rock-salt MnO [Fm-3m] was studied in MS2, where its computed smallest direct gap equals 1.71 eV.
When Nb3Se5Cl7 (P21/m) is measured, the band gap is 1.49 eV (monoclinic, 300 K). Within rVV10, Nb3Se5Cl7 [P2_1/m] is found to have a computed smallest direct gap of 0.90 eV.
In experiments on NaAsS2 (P21/c), the band gap is 2.23 eV. NaAsS2 [P2_1/c] (at the r2SCAN geometry) was studied in CAM-B3LYP, where its computed smallest direct gap equals 4.64 eV.
cubic elpasolite MnKCs2F6 was studied in BLYP, where its computed smallest direct gap equals 0.51 eV.
When CsCl (Pm-3m) is measured, the band gap is 8.3 eV. B2 cesium chloride was studied in optB88-vdW, where its computed smallest direct gap equals 5.30 eV.
Within vdW-DF3-opt2, rhombohedral BiFeO3 [R3c] is found to have a computed smallest direct gap of 0.90 eV.
BeAl6O10 [P21/c] was studied in rev-vdW-DF2, where its computed smallest direct gap equals 5.38 eV.
Within r2SCANh, Tb2Ba3P4S16 [Pbcn] (remark: 4f levels left out) is found to have a computed smallest direct gap of 3.40 eV.
Experimentally, LaScO3 (Pnma) has a band gap of 6.0 eV (onset of optical conductivity). Within r2SCAN0, perovskite lanthanum scandate is found to have a computed smallest direct gap of 7.03 eV.
Within HSE06+D3, Tl2Ba2CaCu2O8 [I4/mmm] is found to have a computed smallest direct gap of 1.74 eV.
Experimentally, Tl2TeI6 (P21/c) has an optical gap of 1.47 eV (optical). Tl2TeI6 [P2_1/c] (based on the r²SCAN-rVV10 crystal structure) was studied in LC-ωPBE, where its computed smallest direct gap equals 6.10 eV.
Within LAK, Ta2Tl4S11 [P-1] (based on the r²SCAN-rVV10 crystal structure) is found to have a computed smallest direct gap of 1.87 eV.
Experimentally, ZnSnAs2 (I-42d) has a band gap of 0.7 eV. chalcopyrite zinc tin arsenide (based on the r²SCAN-rVV10 crystal structure) was studied in G₀W₀@HSE06, where its computed smallest direct gap equals 0.90 eV.
Experimentally, BeSe (F-43m) has a smallest direct gap of 5.5 eV (zincblende, direct gap at zone centre). zinc-blende beryllium selenide [F-43m] (at the r2SCAN geometry) was studied in DD-RSH-CAM with spin-orbit coupling, where its computed smallest direct gap equals 5.81 eV.
vacancy-ordered double perovskite cesium hexaiodostannate(IV) (based on the r²SCAN-rVV10 crystal structure) was studied in mTASK, where its computed smallest direct gap equals 1.02 eV.
Within an optimally tuned hybrid with spin-orbit coupling, CdBiO2Cl [P2_1/m] (based on the r²SCAN-rVV10 crystal structure) is found to have a computed smallest direct gap of 4.66 eV.